First-principles data

| formula | experiment | method | result |
|---|---|---|---|
| D022 Ni3V | - | r²SCAN | cohesive energy (E_c) 4.86 eV atom⁻¹ |
| skutterudite IrSb3 | formation enthalpy -182 kJ/mol (powder, high-temperature direct synthesis calorimetry) | PBE | E_f -0.3 eV atom⁻¹ |